Calculated properties

r2SCAN+D3(BJ)+SOC predicts that C$_{12}$H$_{4}$F$_{4}$Cl$_{2}$Se$_{2}$ (P$\bar{1}$) has a calculated bandgap of 1.87 eV.
HSE06+D3(BJ) gives C$_{7}$H$_{13}$Cl$_{2}$N (P2$_{1}$2$_{1}$2$_{1}$) (at a pressure of 0.5 GPa) (remark: doubtful: the cell isn't fully relaxed) a calculated bandgap of 6.47 eV.
PBEsol gives TiPdS$_{2}$ (P$\bar{6}$m2) a calculated bandgap of 0.00 eV.
DD-RSH-CAM predicts that C$_{18}$H$_{10}$Cl$_{2}$O$_{2}$S$_{2}$ (P$\bar{1}$) (at a pressure of 2 GPa) has a calculated bandgap of 2.78 eV. Measurements on C18H10Cl2O2S2 (P-1) at ambient pressure find an optical gap of 2.08 eV (295 K, optical spectroscopy).